Simulation summary

When trigonal Te(10-11) surface (space group No. 152) (slab thickness = 15.8 Å) is calculated with GGA-PBE, the ⟨d_NN⟩ is 2.861 Å, the film thickness t from the outermost nuclear positions is 12.72 Å and the smallest interatomic separation is 2.813 Å. We ran GGA-PBE on a Br_I center in a sheet of MgI2 (site fraction 1/24) and found that its electron affinity χ is 2.8 eV. We ran RPBE on In2GaAsSb2(010) surface (space group No. 44) (slab thickness = 13.5 Å) and found that its E_surf is 0.3 J/m2. We ran SCAN on TiMoSeTe3 (space group No. 156) and found that its calculated energy separation between the highest filled and lowest empty states is 0.000 eV. We ran GGA-PBE on the (001) surface of Cs2CdF4 (space group I4/mmm) (14.9 Å film) and found that its ⟨d_NN⟩ is 2.492 Å, its film thickness t from the outermost nuclear positions is 11.90 Å and its smallest interatomic separation is 2.213 Å. We ran rev-vdW-DF2 on a Sn_Sb center (site 1 of 2) in PtGeSb2Te5 (space group No. 156) (Sn doping level: 12.5%) and found that its average DOS within approximately ±0.4 eV of the Fermi level is 0.504 states/eV per atom. We ran GGA-PBE on ZnSiN2 (space group P3m1) and found that its elastic constant C13 is 76.65 GPa, its elastic constant C33 is 365.2 GPa and its elastic constant C44 is 72.35 GPa. We ran r2SCAN meta-GGA on PtNiSi2(010) surface (space group No. 26) (slab thickness = 11.7 Å) (remark: doubtful: it includes the strain energy of another functional's geometry) and found that its E_surf is 2.2 J/m2. When BaFe2S3 (space group Cmcm) is calculated with GGA-PBE (remark: doubtful), the volume per atom is 20 Å³ per atom. Experiment gives it a volume of 21.70 Å³/atom (diffraction). When BaMg2N2(110) surface (space group No. 10) (slab thickness = 5.4 Å) is calculated with r2SCAN+D4 (remark: doubtful: it includes the strain energy of another functional's geometry), the E_surf is 0.1 J/m2. When SnGe2SiO8 (space group No. 6) is calculated with GGA-PBE, the formation enthalpy is -1.8 eV per atom. We ran r2SCAN meta-GGA on a Cr_Mg^{0} center in spinel MgCr2O4 (28-atom host supercell) (remark: not the ground state) and found that its average outward displacement of the defect's nearest neighbors is 0.025 Å and its largest displacement of a host atom is 0.039 Å.